DFT results

compound & symmetry & system & method & remark & result & experimental value \\
\hline
beta-germanium nitride & - & Ti-on-Ge substitution, 1 out of 12 & HSE06 hybrid DFT & - & calculated widest gap near the Fermi level 3.848 eV; calculated gap between filled and empty levels 3.848 eV & - \\
CdS$_{3}$SeZn$_{3}$ & Amm2, orthorhombic & - & EV93 & - & calculated widest gap near the Fermi level 1.775 eV; calculated gap between filled and empty levels 1.775 eV & - \\
CdO$_{6}$Sb$_{2}$ & P-31m, trigonal & - & BLYP & - & calculated widest gap near the Fermi level 1.653 eV; calculated gap between filled and empty levels 1.653 eV & band gap = 3.48 eV (powder, diffuse reflectance) \\
geikielite (MgTiO3) & R-3 & Bi substituting for Ti, 1 in 8 & r2SCAN meta-GGA & - & calculated widest gap near the Fermi level 1.706 eV; calculated gap between filled and empty levels 0.456 eV & undoped MgTiO3 (R-3): band gap = 3.7 eV (298 K) \\
BP$_{6}$Pt$_{3}$Si$_{8}$ & P1, triclinic & closely spaced dopants & DFT (PBEsol) & doubtful: this method may have relaxed the cell to another structure than the given one & calculated widest gap near the Fermi level 0.361 eV; calculated gap between filled and empty levels 0.000 eV & - \\
Ag$_{2}$GeS$_{3}$ & Cm, monoclinic & O-on-S substitution (next to 2 Ag and 2 Ge), 1 out of 18 & DD-RSH-CAM & - & calculated widest gap near the Fermi level 2.254 eV; calculated gap between filled and empty levels 2.254 eV & undoped Ag2GeS3 (Cmc21): band gap = 2.04 eV (powder, UV-vis diffuse reflectance) \\
Ba$_{2}$Hf$_{2}$O$_{7}$Sr & I4/mmm, tetragonal & neutral Ba vacancy defect, supercell of 24 atoms & HSE06 hybrid DFT & - & calculated widest gap near the Fermi level 4.630 eV; calculated gap between filled and empty levels 0.000 eV; net spin moment of the cell 2 μB; largest spin moment on one atom 0.500 μB & - \\
BrHOSr & C2/m, monoclinic & - & HSE06 hybrid DFT & - & calculated widest gap near the Fermi level 5.685 eV; calculated gap between filled and empty levels 5.685 eV & - \\
Sr₃AsClBr₂ & P4/mmm, No. 123 & - & DD-RSH-CAM & - & calculated widest gap near the Fermi level 2.849 eV; calculated gap between filled and empty levels 2.849 eV & - \\
AgF$_{6}$V & C2/m, monoclinic & neutral H interstitial defect, supercell of 32 atoms & mBEEF & - & calculated widest gap near the Fermi level 0.932 eV; calculated gap between filled and empty levels 0.020 eV & - \\
K2B2Se7 & P-1 & - & HSE06 hybrid DFT & - & calculated widest gap near the Fermi level 2.754 eV; calculated gap between filled and empty levels 2.754 eV & - \\
CdI$_{2}$ (cadmium iodide) & - & Hg-on-Cd substitution in a sheet, 1 out of 12 & rev-vdW-DF2 & - & calculated widest gap near the Fermi level 1.840 eV; calculated gap between filled and empty levels 1.840 eV & - \\
Ba$_{3}$O$_{9}$PbTi$_{2}$ & P-3m1, trigonal & neutral Ba vacancy defect (site 2 of 2), supercell of 30 atoms & DD-PBE0 & doubtful: a hybrid seldom loses a moment, so this one has probably kept a false state from its start & calculated widest gap near the Fermi level 2.218 eV; calculated gap between filled and empty levels 0.000 eV; net spin moment of the cell 0.000 μB; largest spin moment on one atom 0.201 μB & - \\
CsCu$_{2}$Sc$_{3}$Te$_{6}$ & C2/m, monoclinic & neutral Te vacancy defect (next to 4 Sc), supercell of 36 atoms & HSE06 hybrid DFT & doubtful: the moment doesn't fit the electron count, so bands are partly filled on this k-mesh & calculated widest gap near the Fermi level 0.472 eV; calculated gap between filled and empty levels 0.000 eV; net spin moment of the cell 1.25 μB; largest spin moment on one atom 0.138 μB & - \\
HgPo (mercury polonide) & P3$_{1}$21, trigonal & Cd-on-Hg substitution, dopant: Cd, 16.7% & DD-RSH-CAM & - & calculated widest gap near the Fermi level 0.613 eV; calculated gap between filled and empty levels 0.613 eV & - \\
BaIn2S2Se2 & Cccm & neutral Ba-on-In antisite, 28-atom cell & HSE06 hybrid DFT & - & calculated widest gap near the Fermi level 2.369 eV; calculated gap between filled and empty levels 0.000 eV; net spin moment of the cell 1 μB; largest spin moment on one atom 0.233 μB & - \\
AgCs₂As & Cmcm, No. 63 & - & HSEsol & - & calculated widest gap near the Fermi level 1.549 eV; calculated gap between filled and empty levels 1.549 eV & - \\
LiIO$_{3}$ (lithium iodate) & P3, trigonal & neutral H interstitial defect, supercell of 30 atoms & PBEsol+D3(BJ) & - & calculated widest gap near the Fermi level 2.205 eV; calculated gap between filled and empty levels 0.000 eV & undoped LiIO3 (P63): band gap = 4.37 eV (room-temperature experimental gap) \\
NbO$_{4}$V & Pmma, orthorhombic & W-on-Nb substitution, 1 out of 4 & HSE06 hybrid DFT & - & calculated widest gap near the Fermi level 0.851 eV; calculated gap between filled and empty levels 0.851 eV; net spin moment of the cell 9 μB; largest spin moment on one atom 1.799 μB & - \\
SnPt2S4Se2 & P3m1 & neutral S vacancy (site 2 of 4), 36-atom cell & HSE06+D3 & - & calculated widest gap near the Fermi level 0.366 eV; calculated gap between filled and empty levels 0.366 eV & - \\
ZnTa$_{2}$O$_{6}$ (zinc tantalate) & P4$_{2}$/mnm, tetragonal & Re-on-Ta substitution, 1 out of 8 & r2SCAN meta-GGA & - & calculated widest gap near the Fermi level 1.315 eV; calculated gap between filled and empty levels 0.191 eV & undoped ZnTa2O6 (Pbcn): band gap = 4.36 eV \\
CdO$_{8}$Zn$_{7}$ & P3m1, trigonal & - & HISS & - & calculated widest gap near the Fermi level 2.406 eV; calculated gap between filled and empty levels 2.406 eV & - \\
HfSSe & - & neutral S vacancy defect in a sheet, supercell of 36 atoms & HSE06 hybrid DFT & doubtful: the k-mesh, or the interpolation on it, may be too coarse & calculated widest gap near the Fermi level 1.510 eV & - \\
InN$_{2}$Sc & P3m1, trigonal & Y-on-Sc substitution (site 2 of 2), 1 out of 8 & evGW@r2SCAN & - & calculated widest gap near the Fermi level 2.090 eV; calculated gap between filled and empty levels 2.090 eV & - \\
Al$_{4}$BGa$_{3}$N$_{8}$ & Cm, monoclinic & Pb-on-Ga substitution (site 2 of 2), 1 out of 12 & HSE06 hybrid DFT & - & calculated widest gap near the Fermi level 2.263 eV; calculated gap between filled and empty levels 1.017 eV; net spin moment of the cell 1 μB; largest spin moment on one atom 0.222 μB & - \\
ScBi2InO6 & R3 & - & GW (G₀W₀@r2SCAN) & - & calculated widest gap near the Fermi level 4.088 eV; calculated gap between filled and empty levels 4.088 eV & - \\
Al$_{5}$As$_{8}$Ga$_{2}$In & Cm, monoclinic & - & B3LYP+SOC & - & calculated widest gap near the Fermi level 1.972 eV; calculated gap between filled and empty levels 1.972 eV & - \\
Pb$_{3}$SSe$_{3}$Sn & Pmm2, orthorhombic & neutral Pb vacancy defect (site 1 of 3), supercell of 32 atoms & HSE06 hybrid DFT & doubtful & calculated widest gap near the Fermi level 0.439 eV & - \\
BBr$_{2}$O$_{3}$RbZn$_{2}$ & R32, rhombohedral & Se-on-Br substitution, 1 out of 8 & optPBE-vdW & doubtful: the run may have ended in a false, metastable or unconverged electronic or spin state & calculated widest gap near the Fermi level 2.891 eV; calculated gap between filled and empty levels 0.000 eV & undoped BBr2O3RbZn2 (R32): optical gap = 5.79 eV (UV absorption edge) \\
HfCl2Br2 & P2/c & - & DSH & - & calculated widest gap near the Fermi level 5.904 eV; calculated gap between filled and empty levels 5.904 eV & - \\
Mo$_{3}$S$_{2}$Se$_{8}$W$_{2}$ & - & Al-on-Mo substitution (site 3 of 3) in a sheet, 1 out of 6 & HSE06 hybrid DFT & doubtful: the run may have ended in a false, metastable or unconverged electronic or spin state & calculated widest gap near the Fermi level 0.808 eV; calculated gap between filled and empty levels 0.121 eV; largest spin moment on one atom 0.839 μB & - \\
GaLa$_{2}$NiO$_{6}$ & C2/m, monoclinic & - & HSE06 hybrid DFT & - & calculated widest gap near the Fermi level 1.098 eV; calculated gap between filled and empty levels 1.098 eV; largest spin moment on one atom 0.932 μB & - \\